Simulation summary

Sn3NiBa [I4mm] (+1% (001) biaxial strain) was studied in HSE06 (remark: without LO-TO splitting), where its highest zone-center phonon frequency equals 185 cm⁻¹. Within HSE06, CuLuO2 [R-3m] (+1% (10-10) biaxial strain) (remark: without LO-TO splitting) is found to have a highest zone-center phonon frequency of 667 cm⁻¹. MgSiO3 post-perovskite [Cmcm] was studied in PBEsol (remark: without LO-TO splitting), where its highest zone-center phonon frequency equals 806 cm⁻¹. In the lab, MgSiO3 (R-3) shows a highest zone-centre phonon of 802 cm⁻¹ (powder, 293 K, Raman spectroscopy). Within PBEsol, ordered Ba0.5Sr0.25Ca0.25Se [P2/m] (remark: without LO-TO splitting) is found to have a highest zone-center phonon frequency of 185 cm⁻¹. Within r²SCAN+D3(BJ), ordered CsLaS0.5Se1.5 [P3m1] (+1.5% (0001) biaxial strain) (remark: without LO-TO splitting) is found to have a highest zone-center phonon frequency of 229 cm⁻¹. Sn3S4Se2 [C2/m] was studied in r²SCAN+D3(BJ) (remark: without LO-TO splitting), where its highest zone-center phonon frequency equals 327 cm⁻¹. Within r2SCAN, Cu4LaCa [Imm2] (in the unit cell of CaLaAu4) (remark: without LO-TO splitting) is found to have a highest zone-center phonon frequency of 160 cm⁻¹. Within HSE06, Al3V2 [C2/m] ([001] axis strained uniaxially by +1%) (remark: without LO-TO splitting) is found to have a highest zone-center phonon frequency of 375 cm⁻¹. cubic perovskite MoBaO3 ([001] axis strained uniaxially by +1%) was studied in PET-OMat-S (machine-learned potential) (remark: without LO-TO splitting), where its highest zone-center phonon frequency equals 477 cm⁻¹. Within PBEsol, HfSi5C6 [R3] (-1.5% (0001) biaxial strain) (remark: without LO-TO splitting) is found to have a highest zone-center phonon frequency of 897 cm⁻¹. Within PET-OMat-S (machine-learned potential), BaB2GeO6 [R-3] (remark: without LO-TO splitting) is found to have a highest zone-center phonon frequency of 1190 cm⁻¹. LiSiNO [Pmmn] (on the lattice of LiTiNO) was studied in PBEsol (remark: without LO-TO splitting), where its highest zone-center phonon frequency equals 734 cm⁻¹. Ga2InSbAs4 [Pmm2] was studied in PBEsol (remark: without LO-TO splitting), where its highest zone-center phonon frequency equals 241 cm⁻¹. Within SevenNet-l3i5 (machine-learned potential), Hf2MnRh [P4/mmm] (+1.6% uniaxial strain along [110], other dimensions held) (remark: without LO-TO splitting) is found to have a highest zone-center phonon frequency of 185 cm⁻¹. Within PBEsol, V2NSb [P63/mmc] (remark: without LO-TO splitting) is found to have a highest zone-center phonon frequency of 587 cm⁻¹. CuNaSe [P6_3/mmc] was studied in PET-OMat-S (machine-learned potential) (remark: without LO-TO splitting), where its highest zone-center phonon frequency equals 198 cm⁻¹.